Computed values

Compound  Space group  Case  Theory  Remark  Result  experiment
corundum-type indium oxide  No. 167  (0001) face, thickness t = 4.8 Å  PBEsol  -  electron affinity 4.44 eV  In2O3 (Ia-3): electron affinity 4.5 eV
N5 Nb1 Ti4  No. 71  (0 0 1) face, thickness t = 22.6 Å  LDA  -  density of states within about 0.2 eV of the Fermi level 0.418 states/eV per atom  -
O6 Ru1 Sn1 Sr2  No. 87  substitutional N on the O site (4-fold site), N doping level: 8.33%  PBE  not the ground state  lattice constant a 5.673 Å; lattice constant c 8.232 Å; mean distance from the doped site to its 2 nearest neighbours 1.980 Å; change in volume per atom 0.365 %  -
Zr2Mo2C3Si  P63mc  Al substituting for Si, 25% Al  optB88-vdW  -  density of states within about 0.4 eV of the Fermi level 0.373 states/eV per atom  -
As2 Fe2 Rb1  No. 139  -  PBEsol  -  density of states within about 0.4 eV of the Fermi level 0.779 states/eV per atom; spin polarisation near the Fermi level -55.46 %; largest spin moment on one atom 0.836 μB  -
Ge3 Mn6 Nd1 Si3  No. 156  -  MACE-MPA-0 (machine-learned potential)  -  formation energy -0.35 eV per atom  -
As1 In2 N1  No. 156  -  PBE  -  density of states within about 0.4 eV of the Fermi level 0.147 states/eV per atom  -
Ge1 O4 Ti1  No. 65  -  rigid-ion Morse (force field)  -  volume 9.9 Å³ per atom  -
Eu1 P12 Ru4  No. 204  neutral Ru-on-P antisite, 34-atom simulation cell  LDA  -  mean outward shift of the defect site's first shell of neighbours 0.028 Å; largest shift of a host atom 0.186 Å  -
InGaPAs  R3m  neutral Ga vacancy, 28-atom cell  AM05  doubtful  net spin moment of the cell 0.000 μB; largest spin moment on one atom 0.000 μB  -
tetragonal strontium titanate  No. 140  -  MACE-MPA-0 (machine-learned potential)  -  volume 12.2 Å³ per atom  volume 11.84 Å³/atom (diffraction)
TiSnS4  P2/m  sheet, 1 layer  vdW-DF-cx  -  work function 6.24 eV  -
Cs1 O6 Rb1 Sb2  No. 225  substitutional Sr on the Rb site, 1 of 4 replaced  r2SCAN  -  lattice constant a 8.179 Å; mean distance from the doped site to its 12 nearest neighbours 2.788 Å; change in volume per atom 0.582 %  -
β-NaFeO2-type magnesium silicon nitride  -  -  PBE+D3(BJ)  -  volume 10.7 Å³ per atom  -
F4 Pb1 Sr1  No. 166  (11$\bar{2}$0) face, thickness t = 4.1 Å  SevenNet-0 (machine-learned potential)  -  surface energy 0.33 J/m²  -
Cd1 Hg3 Se1 Te3  No. 160  -  PBEsol  -  lattice constant a 9.069 Å; lattice constant c 11.14 Å; density 7.381 g/cm³; mean distance to the nearest neighbour 2.730 Å; mean distance from Se to its 4 nearest neighbours 2.694 Å  -
Al2BAs3  P3m1  (11-20) surface, 3.8 Å film  PBE  -  electron affinity 3.89 eV  -
Hf2ZrTi2N5  C2/m  neutral N vacancy (next to 3 Hf, 2 Ti and 1 Zr), 30-atom cell  PBEsol  -  density of states within about 0.4 eV of the Fermi level 0.403 states/eV per atom  -
Pd1 Sn1  No. 62  -  PBEsol  -  volume 19.0 Å³ per atom  volume 18.74 Å³/atom (diffraction)
Cr  Im-3m  (001) surface, 12.7 Å film  PBEsol  doubtful  calculated band gap 0.00 eV  bulk Cr (bcc, Im-3m): band gap 0 eV (a metal, no gap)
Ba1 O6 Sr1 Ti1 Zr1  No. 216  neutral O monovacancy, 30-atom simulation cell  PBEsol  doubtful: the moment doesn't fit the electron count, so bands are partly filled on this k-mesh  net spin moment of the cell 0.886 μB; largest spin moment on one atom 0.099 μB  -
rutile-type silica  -  -  PBE  -  lattice constant a 4.249 Å; lattice constant c 2.704 Å  a = 4.179, c = 2.665 Å (powder)
MgZnGa4O8  F-43m  -  MACE-MPA-0 (machine-learned potential)  -  formation energy -2.11 eV per atom  -
Au1 Cu1 Sn2  No. 187  (11$\bar{2}$0) face, thickness t = 10.8 Å  PBE  -  work function 4.28 eV  -